{"formula": "CsCl-type cobalt monosilicide", "xc": "HSE03", "density of states within about 0.4 eV of the Fermi energy [states/eV per atom]": 0.116, "degree of spin polarisation around EF [%]": 46.27, "largest local spin magnetic moment μ_spin [μB]": 1.086}
{"formula": "YAgIn5", "sg": "P4/mmm", "xc": "optPBE-vdW", "remark": "doubtful: it includes the strain energy of another functional's geometry", "heat of formation [eV/atom]": -0.2}
{"formula": "Mn", "sg": "Cmcm", "xc": "PBEsol", "average volume per atom [Å³/atom]": 10, "measured": "Mn (I-43m): volume = 12.21 Å³/atom (298 K, diffraction)"}
{"formula": "LiNbO3-type zinc metatitanate", "xc": "HSE06", "computed largest gap near EF [eV]": 4.571, "computed gap between the highest occupied and lowest unoccupied levels [eV]": 4.571, "measured": "ZnTiO3 (R-3): band gap = 3.06 eV"}
{"formula": "Ti3Co2Au3 intermetallic", "sg": "P-62m", "xc": "PBEsol", "softest optical mode frequency at q = 0 (negative if unstable) [cm^-1]": 73.57}
{"formula": "Fe1 O1 Pd1 Te1 (101) surface", "sg": "P4/nmm", "case": "10.5 Å film", "xc": "PBEsol", "z_max − z_min of the slab's atomic positions [Å]": 10.15, "shortest nearest-neighbor distance [Å]": 1.885}
{"formula": "cadmium manganese bromide CdMn2Br6", "case": "neutral point defect V(Br) in a sheet, 36-atom cell", "xc": "HSEsol", "computed largest gap near EF [eV]": 3.536, "total spin magnetic moment of the cell [μB]": 39, "largest local spin magnetic moment μ_spin [μB]": 4.620}
{"formula": "Ta5Mo2", "case": "(001) film, about 14 Å thick ({310} on the underlying cubic axes), with V for the outermost Ta", "xc": "PBEsol", "mean nearest-neighbour (NN) spacing [Å]": 2.634, "separation of the outermost nuclei along the surface normal [Å]": 12.65, "nearest-neighbour separation between a substitutional atom and the host film [Å]": 2.428}